Within HSE, PbMgCd₂F₈ (P2/m) is found to have a calculated smallest direct gap of 5.33 eV, a bandgap calculated with spin–orbit coupling (SOC) of 4.72 eV and a calculated direct gap E_g,dir with spin-orbit coupling included of 5.14 eV. Within HSE, BaTa₂F₁₂ (P1) is found to have a calculated smallest direct gap of 7.96 eV, a bandgap calculated with spin–orbit coupling (SOC) of 7.86 eV and a calculated direct gap E_g,dir with spin-orbit coupling included of 7.86 eV. Within HSE, HgZnTe₂ (Pmn2₁) is found to have a calculated smallest direct gap of 0.92 eV, a bandgap calculated with spin–orbit coupling (SOC) of 0.69 eV and a calculated direct gap E_g,dir with spin-orbit coupling included of 0.69 eV. LiGaHfCl₆ (P3̄1c) was studied in r2SCAN+rVV10, where its calculated smallest direct gap equals 3.11 eV and its bandgap calculated with spin–orbit coupling (SOC) equals 2.80 eV. CsScBr₄ (C2/c) was studied in HSE, where its calculated smallest direct gap equals 4.32 eV and its bandgap calculated with spin–orbit coupling (SOC) equals 4.18 eV. potassium ferricyanide (K₃Fe(CN)₆), 1M polytype was studied in HSE, where its calculated smallest direct gap equals 3.12 eV. Within r2SCAN+U+rVV10, Rb₂CuHgBr₆ (P2₁/c) is found to have a calculated smallest direct gap of 0.89 eV and a bandgap calculated with spin–orbit coupling (SOC) of 0.81 eV. KAlF₄ (potassium tetrafluoroaluminate) (P4/mmm) was studied in r²SCAN, where its calculated smallest direct gap equals 8.38 eV. Ga₂Te₂S (Imm2) was studied in r2SCAN+rVV10, where its calculated smallest direct gap equals 1.94 eV and its bandgap calculated with spin–orbit coupling (SOC) equals 1.56 eV. GdCdSbO (P4/nmm) was studied in r²SCAN, where its calculated smallest direct gap equals 1.16 eV and its bandgap calculated with spin–orbit coupling (SOC) equals 0.50 eV. Pd2SeBr2 (I41/amd) was studied in HSE, where its calculated smallest direct gap equals 2.02 eV and its bandgap calculated with spin–orbit coupling (SOC) equals 1.53 eV. Within r²SCAN, InIrSe₃ (P3) is found to have a calculated smallest direct gap of 0.80 eV and a bandgap calculated with spin–orbit coupling (SOC) of 0.29 eV. bandylite (Cu[B(OH)₄]Cl) was studied in HSE, where its calculated smallest direct gap equals 4.05 eV. KNpSnCl₆ (P3̄1c) was studied in r2SCAN+U, where its calculated smallest direct gap equals 2.76 eV and its bandgap calculated with spin–orbit coupling (SOC) equals 2.61 eV. LaNbO₄ (lanthanum niobate) (I4₁/a) was studied in HSE, where its calculated smallest direct gap equals 5.85 eV and its bandgap calculated with spin–orbit coupling (SOC) equals 5.77 eV. As measured, LaNbO4 (monoclinic fergusonite, C2/c) has a band gap of 4.35 eV (powder, UV-vis diffuse reflectance). Within r2SCAN+rVV10, Rb₃ErBi₂S₆ (C2/m) (remark: 4f levels left out) is found to have a calculated smallest direct gap of 2.37 eV.